First-principles data

compound; symmetry; case; expt.; theory; remark; result
NbMoS3Se; Cm; sheet, 1 layer; -; TM; doubtful: the gap is so narrow that the bands may be crossed or inverted; calculated smallest direct gap 0.205 eV
CaMgBi(100) surface; No. 139; thickness t = 4.5 Å; -; v2-sregTM; -; calculated smallest direct gap 0.315 eV
ordered Sn₀.₅Ge₀.₅(0001) surface; No. 194; 14.1 Å thick hydrogen-passivated film; -; r²SCAN+D3(BJ); -; calculated smallest direct gap 0.180 eV
Mo2SeTe3; P2/m; sheet, 4 layers; -; HSE06; -; "calculated smallest direct gap 1.410 eV; hole mass (harmonic mean over directions) 1.822 m_e"
NaLi2AgI4; I-42m; -; -; HSE06; -; calculated smallest direct gap 4.270 eV
AgPbSeF; P4/nmm; -; -; optB88-vdW; -; calculated smallest direct gap 1.630 eV
ordered In₀.₇₅Ga₀.₂₅Se; No. 6; -; -; rSCAN; -; calculated smallest direct gap 0.789 eV
ordered Cd₀.₆Zn₀.₄Te(010) surface; No. 8; thickness t = 6.7 Å; Cd0.6Zn0.4Te (alloy, F-43m): band gap 1.84 eV (film, 4.5 K, exciton photoluminescence plus binding energy); HSE06; -; calculated smallest direct gap 2.376 eV
K₂CdSnS₄; No. 121; -; -; HSE12s; -; calculated smallest direct gap 3.369 eV
Sb₂AsSe₂; No. 12; -; -; HSE12s+SOC; -; calculated smallest direct gap 0.481 eV
KBaSb; No. 194; -; -; LDA; -; calculated smallest direct gap 0.268 eV
BaNiF₆(112̄0) surface; No. 166; thickness t = 11.0 Å; -; HSE06; -; calculated smallest direct gap 3.866 eV